SbP3N4 in Cm by DFT-r2SCAN => mass per unit volume 3.651 g/cm³, average nearest-neighbor distance 1.748 Å, a 10.28 Å, length of lattice vector b 2.775 Å, length of lattice vector c 9.201 Å, ∠(a, c) of the conventional cell 110.2 deg
Al3Y3AgCuZn in P-6 by DFT-PBEsol => average DOS within approximately ±0.2 eV of the Fermi level 0.532 states/eV per atom
Ru5Ni3 in Cmmm by DFT-r2SCAN => enthalpy of formation 0.19 eV atom⁻¹
NbV4Co5 in P4/mmm by PET-OMat-S (machine-learned potential) => average volume per atom 12.2 Å3/atom
NiAs-type TiSb in P63/mmc by DFT-HSE06 => average DOS within approximately ±0.2 eV of the Fermi level 0.676 states/eV per atom
IrAuF6 in R-3 by DFT-r2SCAN => magnetic moment 0.25 μ_B/atom
ScV2B6 in P6/mmm, P6/mmm order with 42% unlike pairs by PET-OMat-S (machine-learned potential) => enthalpy of formation -0.78 eV atom⁻¹
Cd3Hg3S2Te4 in Pm by r2SCAN+D4 (remark: doubtful: it includes the strain energy of another functional's geometry) => enthalpy of formation -0.37 eV atom⁻¹
CO2 (carbon dioxide) in P42/mnm, at 2 GPa by HSE06+D3 => average volume per atom 12.9 Å3/atom; vs lab value: CO2 (Pa-3) at ambient pressure: volume = 14.82 Å³/atom (150 K, diffraction)
BiSe2 (bismuth diselenide) in C2/m by DFT (LDA) => directionally averaged hole effective mass (harmonic mean) 0.205 m_e
Mg5Pd4Co in P4/mmm by DFT-PBEsol => enthalpy of formation -0.50 eV atom⁻¹
Mn2NiIn3 in P4/mmm by MACE-MPA-0 (machine-learned potential) => C44 53.15 GPa, Voigt-Reuss-Hill Poisson ratio ν_VRH 0.312, polycrystalline longitudinal elastic wave velocity v_l 3.890 km/s, isotropic aggregate V_S 2.034 km/s, Debye temperature from elastic constants 262.6 K
CuCd2GaS4 in I-42m, -0.5% uniaxial strain along [001] by DFT-PBEsol => calculated E_g^dir 0.587 eV
Pb2CSn in Ama2, +0.5% biaxial strain in the (001) plane by PET-OMAD-S (machine-learned potential) => strain-induced change in total energy 0.367 meV atom⁻¹, half-trace of the in-plane stress tensor (compression negative) 0.454 GPa
Pd8Pb2Bi in C2/m by DFT-r2SCAN => enthalpy of formation -0.25 eV atom⁻¹
Fe2Co2Sn in R-3m by HSE03 => calculated band gap 0.00 eV
InAl3As2P2 in P3m1, -0.5% uniaxial strain along [11-20] by DFT-r2SCAN => calculated E_g^dir 2.116 eV
C3H8ClNO4 in P21/c, at 1 GPa by r2SCAN+D3(BJ)-ATM (remark: doubtful) => directionally averaged hole effective mass (harmonic mean) 4.635 m_e
Cd5Be3S7Te in Cm, -2% uniaxial strain along [010] by DFT-r2SCAN => average electron effective mass 0.22 m_e
SeOF2 in P21/m by rev-vdW-DF2 => K_0 12 GPa
Cd5HgS3Te3 in Cm, -0.8% biaxial strain in the (001) plane by DFT-HSE06 => calculated E_g^dir 1.084 eV, strain-induced change in total energy 0.932 meV atom⁻¹, half-trace of the in-plane stress tensor (compression negative) -0.525 GPa
MgCd2Te3 in C2, +1.5% shear strain between [100] and [010] by TASK => average electron effective mass 0.14 m_e
Rb3K2LiBi2 in R-3m by PET-OMat-S+D3(BJ) (machine-learned potential) => Voigt–Reuss–Hill shear modulus 6.26 GPa, E_Hill 16.11 GPa, C11 25.93 GPa, C12 8.72 GPa, C13 3.28 GPa, C33 31.04 GPa
Mn3Co5Pd2 in P3m1 by PET-OMat-S (machine-learned potential) => Voigt–Reuss–Hill shear modulus 89.25 GPa, E_Hill 227.1 GPa, C11 309.4 GPa, C12 121.7 GPa, C13 85.92 GPa, C33 292.0 GPa
Ge2Sb2Se5 in P-3m1, P-3m1 order with 43% unlike pairs by revTPSS => calculated band gap 0.00 eV
AuPbSb in F-43m by DFT-r2SCAN => average DOS within approximately ±0.2 eV of the Fermi level 0.255 states/eV per atom, mean Fermi speed 6.951 10⁵ m/s
NiPdAuZn3 in I4/mmm, -1.5% biaxial strain in the (110) plane by DFT-HSE06 => calculated band gap 0.00 eV
Hf5RhRu4 in P4/mmm by MACE-MPA-0 (machine-learned potential) => enthalpy of formation -0.82 eV atom⁻¹
Pb4HfZr3S12 in Pm by MACE-MPA-0 (machine-learned potential) => min. optical phonon freq. at Γ (imag. as negative) 24.47 cm-1
BaPbMnO4 in I4mm by mBJ (remark: doubtful) => average electron effective mass 0.47 m_e
Mg3CdZn3O7 in R3m by DFT-PBEsol => average volume per atom 12.4 Å3/atom
NiMnSb2O8 in Cmmm by DFT-HSE06 => calculated band gap 1.59 eV